Ni4Ag3In3 [P-3m1], neutral In-on-Ag antisite (11-fold site), 30-atom cell / r²SCAN / density of states within about 0.4 eV of the Fermi energy: 0.552 states/eV per atom
monoclinic ordered PbSe0.4Te0.6 [C2/m] / HSE06 / calculated largest spacing between adjacent energy levels near the Fermi level: 0.970 eV / calculated energy gap between occupied and unoccupied states: 0.970 eV
monoclinic ordered MoS0.25SeTe0.75 [Cm], neutral missing selenium atom (VSe) (site 2 of 4), 24-atom simulation cell / rVV10 (remark: doubtful) / total spin moment m_s of the cell: 0.123 Bohr magnetons / highest spin moment of any atom: 0.068 Bohr magnetons
pyrochlore Ta2Ca2O7, calcium-site palladium (PdCa), substituted fraction x = 1/8 / HSE06 / unit-cell edge length a: 10.42 Å / mean dopant–neighbour distance over the 2 closest atoms: 2.027 Å / volumetric strain based on volume per atom: -0.367 %
monoclinic GaLa3O (010) [C2/m], 8.7 Å thick film / PBEsol / density of states within about 0.2 eV of the Fermi energy: 1.091 states/eV per atom
orthorhombic SnRbCl3 (010) [Amm2], 7.6 Å thick film / PBEsol+D3 (remark: doubtful: the cells may differ in a second way, such as a distortion that only some of them made, so their differences needn't come from the stated change) / calculated energy band gap: 2.78 eV
monoclinic PrCa4B3O10 [Cm], neutral missing boron atom (VB) (site 1 of 2), 36-atom simulation cell / r²SCAN / total spin moment m_s of the cell: 3 Bohr magnetons / highest spin moment of any atom: 1.754 Bohr magnetons
rhombohedral GaZr2N [R3m] / LDA / density of states within about 0.4 eV of the Fermi energy: 0.388 states/eV per atom
tetragonal ordered BaZr0.5Ti0.5N2 [P4mm], nitrogen-site carbon (CN) (next to 1 Zr), substituted fraction x = 1/16 / HSE06 / calculated energy gap between occupied and unoccupied states: 0.000 eV / highest spin moment of any atom: 0.347 Bohr magnetons
rhombohedral ordered Mg0.25Cd0.75S0.5Se0.5 [R3m], magnesium-site silver (AgMg), substituted fraction x = 1/4 / HSE06 / calculated largest spacing between adjacent energy levels near the Fermi level: 1.666 eV / calculated energy gap between occupied and unoccupied states: 0.000 eV / highest spin moment of any atom: 0.252 Bohr magnetons
full-Heusler SnNi2Zr / r²SCAN / volume: 15.4 Å3/atom [experiment: volume 15.45 Å³/atom (diffraction)]
hexagonal Cu3Mg3Ca [P63/m] / HSE06 / density of states within about 0.4 eV of the Fermi energy: 0.306 states/eV per atom
orthorhombic SnLa3Sb2 [Immm], neutral interstitial oxygen atom (O(i)), 30-atom simulation cell / r²SCAN / maximum host-atom displacement: 0.477 Å
Na2H4AlO4Cl [P4/nmm], neutral Al vacancy, 48-atom cell / PBEsol / total spin moment m_s of the cell: 1 Bohr magnetons / highest spin moment of any atom: 0.336 Bohr magnetons
tetragonal SnGa2La5 [I4/mcm], neutral gallium-on-lanthanum antisite (GaLa) (14-fold site), 32-atom supercell, elemental reference states / MACE-MPA-0 (machine-learned potential) / E_form: 0.39 eV
tetragonal ordered CdSe0.6Te0.4 [I-4m2], neutral missing cadmium atom (VCd) (site 2 of 3), 30-atom supercell, elemental reference states / LDA (remark: doubtful: it includes the strain energy of another functional's geometry) / E_form: 3.30 eV
ordered Hf0.8Ti0.2S0.2Se1.8, neutral titanium-on-hafnium antisite (TiHf) (site 2 of 4) in a sheet, 30-atom simulation cell / HISS / CBM depth below vacuum: 5.02 eV
monoclinic Sb2AsS2 [C2/m], antimony-site molybdenum (MoSb) (3-fold site), substituted fraction x = 1/12 / r²SCAN / calculated largest spacing between adjacent energy levels near the Fermi level: 0.312 eV / calculated energy gap between occupied and unoccupied states: 0.312 eV
tetragonal AgRbC2 (110) [P4/mmm], 9.5 Å thick film / HSE06 / calculated energy band gap: 3.60 eV
monoclinic ordered Ba0.2Sr0.8O (010) [C2/m], 5.5 Å thick film / r²SCAN+D4 / surface energy per unit area: 1.42 J/m²
BiSbTe3, nanosheet / SCAN / CBM depth below vacuum: 4.45 eV
LaYP2 [R-3m], neutral La vacancy, 28-atom cell / PBEsol / density of states within about 0.4 eV of the Fermi energy: 0.435 states/eV per atom
monoclinic Sc5S2 (110) [C2/c], 11.0 Å thick film / r²SCAN+D3(BJ) / WF: 3.19 eV
trigonal RhKRb2Cl6 (10-10) [P-3m1], 12.1 Å thick film / HSE06 / surface energy per unit area: 0.08 J/m²
cubic Zn2ZrY [Fm-3m] / PET-MAD-S 1.6 (machine-learned potential) / Voigt–Reuss–Hill shear modulus: 20.89 GPa / Young's modulus (Voigt–Reuss–Hill average): 57.34 GPa / stiffness matrix element C11: 88.29 GPa / stiffness matrix element C12: 68.45 GPa / stiffness matrix element C44: 34.21 GPa / isotropic Poisson ratio (VRH): 0.373
monoclinic ordered In0.5Ga0.5P0.25As0.75 [Pm], arsenic-site silicon (SiAs) (site 6 of 6), substituted fraction x = 1/12 / PBEsol (remark: doubtful) / substitutional energy: 1.27 eV
rhombohedral NiPdF6 (11-20) [R-3], 4.9 Å thick film / r²SCAN+rVV10 / IP: 9.07 eV
rhombohedral RhTi2C [R-3m], carbon-site boron (BC), substituted fraction x = 1/7 / r²SCAN / substitutional energy: 1.46 eV
cubic PdAsS [P213] / r²SCAN+SOC / calculated energy band gap: 0.00 eV
monoclinic IrCoY7Te2 [Cm] / MACE-MPA-0 (machine-learned potential) / bulk modulus B: 65 GPa
BaPd3Ge [Imma], Au substituting for Pd (site 2 of 2), 1 in 18 / HSE06 / substitutional energy: 0.48 eV
GdPd2Ga3 [P6/mmm] / PBEsol / stiffness matrix element C13: 85.80 GPa / stiffness matrix element C33: 240.2 GPa / stiffness matrix element C44: 58.97 GPa / highest spin moment of any atom: 6.990 Bohr magnetons / isotropic Poisson ratio (VRH): 0.292 / isotropic aggregate V_P: 4.648 km/s